orthorhombic NiRu3 in Immm, orthorhombic, pressurized to 1.5 GPa by LDA => electronic DOS in a window of about ±0.2 eV centered on the Fermi energy 1.108 states/eV per atom, Fermi-surface average of v_F 3.484 10⁵ m/s
Ir6PbGe in P-6m2 by SevenNet-l3i5 (machine-learned potential) => atomic volume 16 Å3/atom
rhombohedral Sn4Ir3Fe in R3, rhombohedral by PET-OMat-S (machine-learned potential) (remark: not the ground state) => E_form 0.0 eV per atom
orthorhombic Cu2Ag2OS in Cmm2, orthorhombic, -2% axial strain in the [100] direction by GGA-PBE => calculated band gap 0.6 eV
lead iodide, 2D sheet by vdW-DF-cx => E_form -1.0 eV per atom
orthorhombic Zn2MgO3 in Imm2, orthorhombic, +2% axial strain in the [010] direction by GGA-PBE => cell parameter a 3.289 Å, unit-cell edge length b 9.995 Å, c-axis length 4.517 Å, theoretical density 4.542 g/cm^3, mean nearest-neighbor separation 1.995 Å, d_min(Mg–first shell) 1.982 Å
monoclinic Pb6OSe5 in C2/m, monoclinic by LDA => atomic volume 26 Å3/atom
Sc2GaN3 in I4/mmm by r²SCAN => harmonic average of the effective mass of holes over crystal directions 0.367 m₀, VRH shear modulus G 146.5 GPa, Young's modulus (Voigt–Reuss–Hill average) 356.4 GPa, C11 421.1 GPa, C12 59.20 GPa
hexagonal Mo2W5N7 in P-6m2, hexagonal by LAK => electronic DOS in a window of about ±0.4 eV centered on the Fermi energy 0.513 states/eV per atom
indium(I) iodide, 2D sheet, uniaxially strained in-plane by +0.5%, normal to a shortest lattice vector by GGA-PBE (remark: doubtful) => harmonic average of the effective mass of holes over crystal directions 0.279 m₀
In3GaSe3S, sheet, +2.4% biaxial strain in its plane by SevenNet-0 (machine-learned potential) => E_strain 7.733 meV/atom, avg. in-plane σ_2D (tension > 0) 1.435 N/m
tetragonal TiSnSr2O6 in I4/m, tetragonal by GGA-PBE => calculated min. direct gap 3.107 eV
TiCo2Pd in P4mm by GGA-PBE => lowest Γ-point phonon frequency excluding acoustic modes (imaginary reported as negative) 108.6 cm⁻¹
cubic calcium stannate by MACE-MPA-0 (machine-learned potential) => VRH shear modulus G 83.09 GPa, Young's modulus (Voigt–Reuss–Hill average) 210.4 GPa, C11 288.9 GPa, C12 80.49 GPa, C44 71.38 GPa; vs observed: CaSnO3 (Pnma): shear modulus = 89.3 GPa (powder, ultrasonic interferometry)
AsAl2B3N6 in Amm2 by PBE+D3(BJ) => theoretical density 3.092 g/cm^3, mean nearest-neighbor separation 1.575 Å, cell parameter a 6.190 Å, unit-cell edge length b 2.780 Å, c-axis length 15.31 Å, average distance from the As site to its 3 nearest neighbors 1.808 Å
rhombohedral Sc2SSeTe in R3m, rhombohedral by PBE+D3(BJ) => theoretical density 4.473 g/cm^3, mean nearest-neighbor separation 2.633 Å, cell parameter a 3.892 Å, c-axis length 27.89 Å